Computed values

SnSe (space group P63mc); HISS; theoretical minimum direct energy gap 0.387 eV; vs observed: SnSe (orthorhombic layered, Pnma): smallest direct gap = 1.06 eV (single crystal, 300 K, spectroscopic ellipsometry)
cubic dicalcium silicide; r2SCAN+D3(BJ); theoretical minimum direct energy gap 0.799 eV; vs observed: Ca2Si (Pnma): band gap = 0.9 eV (298 K, from conductivity slope or optical absorption edge, not stated which)
IGZO (space group R3m, no. 160), under 8 GPa; DSH; theoretical minimum direct energy gap 4.407 eV; vs observed: InGaZnO4 (R-3m) at ambient pressure: band gap = 3.5 eV (single crystal)
1T-HfSe2 (space group P-3m1), -1% uniaxial strain along [11-20]; rev-vdW-DF2; theoretical minimum direct energy gap 1.284 eV; vs observed: unstrained HfSe2 (1T, P-3m1): smallest direct gap = 2.02 eV (reflectivity)
BeAg2GeS4 (space group I-42m), on the lattice of BeAg2SnS4; GGA-PBEsol; theoretical minimum direct energy gap 0.466 eV
Rb2SeBr4 (space group I4/mmm, no. 139); evGW0@PBEsol; theoretical minimum direct energy gap 4.481 eV
Ag3As11 (space group Cm, no. 8), (001)-plane biaxial strain: -1%; AM05; theoretical minimum direct energy gap 0.552 eV
InGaSTe (space group Pm, no. 6); DSH; theoretical minimum direct energy gap 1.824 eV
GaSbO3 (space group R3m), at 1.5 GPa; HSE06; theoretical minimum direct energy gap 4.641 eV
PbMgSeTe (space group R3m, no. 160), constrained to the PbCdSeTe lattice; r2SCAN0; theoretical minimum direct energy gap 2.208 eV
BiSBr (space group P21/m), +0.8% biaxial strain in the (100) plane; DD-r2SCANH; theoretical minimum direct energy gap 2.960 eV; vs observed: BiSBr (Pnma): smallest direct gap = 2.03 eV (film, photothermal deflection spectroscopy)
LaLiOSe (space group P4/nmm, no. 129); r²SCAN; theoretical minimum direct energy gap 3.327 eV
B2NP (space group P3m1, no. 156); LDA (remark: doubtful: the gap is so narrow that the bands may be crossed or inverted); theoretical minimum direct energy gap 1.146 eV
LiHTe (space group P21/m, no. 11); HSE06; theoretical minimum direct energy gap 2.094 eV; directionally averaged hole effective mass (harmonic mean) 0.437 mₑ
niningerite (magnesium sulfide); TASK; theoretical minimum direct energy gap 6.351 eV
magnesium dititanate (space group Pmmn, no. 59); DSH; theoretical minimum direct energy gap 6.569 eV; vs observed: MgTi2O5 (Cmcm): band gap = 3.6 eV (298 K)
CsAcTeSe (space group R3m, no. 160), uniaxial [11-20] strain of -1%; HISS; theoretical minimum direct energy gap 3.243 eV
RbNaTe (space group P4/nmm, no. 129); evGW0@r2SCAN; theoretical minimum direct energy gap 3.809 eV
Cd2Sn2S3Se (space group R3m, no. 160), constrained to the Pb2Sn2S3Se lattice; TPSSh; theoretical minimum direct energy gap 0.899 eV
PbTi2O5 (space group C2, no. 5); GGA-PBEsol; theoretical minimum direct energy gap 2.492 eV
yttrium indium oxide (space group P63/mmc, no. 194); r²SCAN; theoretical minimum direct energy gap 2.961 eV
Ca2SnTe3 (space group Immm, no. 71); HSE06; theoretical minimum direct energy gap 1.606 eV
VBiO5 (space group C2/c, no. 15), (001)-plane biaxial strain: +1.5%; LDA; theoretical minimum direct energy gap 0.765 eV
PbSnSTe (space group C2/m, no. 12); HSE06; theoretical minimum direct energy gap 0.390 eV